Calculated properties

Formula & Space group & Case & Method & Result & experiment \\
\hline
Bi$_{2}$Ge$_{5}$Te$_{8}$ & P-3m1 & - & hybrid DFT (HSE06) & calculated minimum direct band gap 0.78 eV & - \\
KNa$_{2}$P & Fm-3m & - & a fit to the RPA's screening (on r2SCAN's bands) & screening parameter 1.10 Å⁻¹ & - \\
CsInF$_{3}$ & Fm-3m & - & G0W0@r2SCAN & smallest direct energy gap from single-shot GW with r²SCAN orbitals and eigenvalues 6.07 eV; difference between the direct and fundamental band gaps (G0W0 from r2SCAN) 0.42 eV & - \\
Heusler Co2HfSn & Fm-3m & double counting: fixed, kelvin: 600 & PBEsol+DMFT at 600 K with a fixed double counting, paramagnetic & DMFT gap in the paramagnetic phase 0.0 eV; DMFT mass enhancement 2.1; linear specific-heat coefficient γ (DMFT, per f.u.) 24.4 mJ/(mol K²); largest long-lived local moment along one axis in paramagnetic DMFT 0.5 μ_B; maximum DMFT instantaneous local moment √⟨m_z²⟩ 1.44 μ_B & - \\
BiMnSe$_{2}$Cl & C2/m & - & r2SCAN+rVV10 & mean atomic volume 24.8 Å3/atom & - \\
La$_{2}$PtGe$_{6}$ & Amm2 & - & DFT (r2SCAN) & magnetic moment 0.00 μB per atom & - \\
cubic strontium hafnium oxide & - & - & PBE0 & calculated minimum direct band gap 6.39 eV; crystallographic density D$_{x}$ 7.46 g cm⁻³; energy above the lowest-energy combination of other phases 40 meV atom⁻¹ & SrHfO3 (Pnma): band gap 6.1 eV (film, spectroscopic ellipsometry); SrHfO3 (orthorhombic perovskite, Pnma): density 7.6 g/cm³ \\
SrFe$_{2}$O$_{4}$ & Ama2 & - & r2SCAN+U & largest site-resolved magnetic moment 3.67 μ_B; saturation magnetization 0.00 T; lowest energy among non-FM spin configurations, referenced to FM -305 meV per magnetic atom & - \\
CeV$_{2}$O$_{7}$ & Cmc2$_{1}$ & - & DFT (r2SCAN) & magnetic moment 0.00 μB per atom & - \\
pre-perovskite lead titanium oxide & - & - & hybrid DFT (HSE06) & calculated minimum direct band gap 3.45 eV & - \\
SbOF & P213 & - & DFT-PBE & calculated band-gap energy 3.13 eV & - \\
CsCuF$_{4}$ & I4/mcm & - & hybrid DFT (HSE06) & calculated band-gap energy 4.11 eV & - \\
LuMg$_{2}$TaO$_{6}$ & R3 & - & hybrid DFT (HSE06) & mean atomic volume 11.5 Å3/atom & - \\
Na2AuTl & P63/mmc & - & DFT (r2SCAN) & enthalpy of formation -0.26 eV per atom & - \\
TiSiP$_{2}$N$_{6}$ & C2/c & - & DFT (r2SCAN) & shear modulus 160.8 GPa; Young's modulus 395 GPa & - \\
CsInBr$_{4}$ & P4/n & - & hybrid DFT (HSE06) & calculated minimum direct band gap 4.03 eV & - \\
Zr5NbSn2 & P-4m2 & - & DFT (r2SCAN) & calculated band-gap energy 0.00 eV & - \\
KCuC$_{2}$ & P4$_{2}$/mmc & - & DD-r2SCANH with spin-orbit coupling & calculated band-gap energy 3.95 eV & - \\
B1 magnesium telluride & - & - & DFT (r2SCAN) & enthalpy of formation -0.99 eV per atom & MgTe (wurtzite, P63mc): formation enthalpy -209.2 kJ/mol (298 K) \\
MnNiIn & P6$_{3}$/mmc & - & DFT (r2SCAN) & crystallographic density D$_{x}$ 8.24 g cm⁻³; energy above the lowest-energy combination of other phases 64 meV atom⁻¹; atomisation energy per atom 3.57 eV per atom; Fermi-level density of states 0.39 per eV per atom & - \\
NaCrO2(SO4) & Ama2 & - & r2SCAN+U & calculated minimum direct band gap 1.78 eV & - \\
BaNi$_{2}$MnO$_{6}$ & P312 & - & DFT (r2SCAN) & largest site-resolved magnetic moment 2.52 μ_B; saturation magnetization 0.00 T; lowest energy among non-FM spin configurations, referenced to FM -15.5 meV per magnetic atom & - \\
Ta$_{6}$SiC$_{2}$ & I4/mcm & - & DFT (r2SCAN) & crystallographic density D$_{x}$ 14.22 g cm⁻³; atomisation energy per atom 7.82 eV per atom; Fermi-level density of states 0.304 per eV per atom & - \\
perovskite-type SmRh$_{3}$B & - & - & DFT (r2SCAN) & mean atomic volume 14.9 Å3/atom & volume 14.76 Å³/atom (diffraction) \\
KZnAs & P-6m2 & - & r2SCAN+rVV10 & shear modulus 26 GPa; Young's modulus 64 GPa & - \\
Ca$_{3}$AlAs$_{3}$ & Pnma & - & DFT (r2SCAN) & mean atomic volume 24.6 Å3/atom & - \\
CrB-type YbSi & - & - & the Hubbard-I limit (on PBEsol, with multiplets scaled to measurement) & valence of the f ion in the Hubbard-I limit 3; Hubbard-I excitation energy for fⁿ → fⁿ⁺¹ + valence-band hole 0.3 eV & - \\
CaOs$_{2}$B$_{2}$ & Fddd & - & DFT (r2SCAN) & enthalpy of formation -0.30 eV per atom & - \\
MgIr$_{5}$B$_{3}$ & Imm2 & - & DFT (r2SCAN) & enthalpy of formation -0.26 eV per atom & - \\
CsNaBiSb & P2$_{1}$2$_{1}$2$_{1}$ & - & r2SCAN+rVV10 & mean atomic volume 41.3 Å3/atom & - \\
Li6Mn5O12 & C2 & - & r2SCAN+U & largest site-resolved magnetic moment 3.32 μ_B; saturation magnetization 0.17 T; lowest energy among non-FM spin configurations, referenced to FM -18.7 meV per magnetic atom & - \\
Ba$_{2}$LaSbO$_{6}$ & R-3 & - & hybrid DFT (HSE06) & calculated band-gap energy 5.94 eV & - \\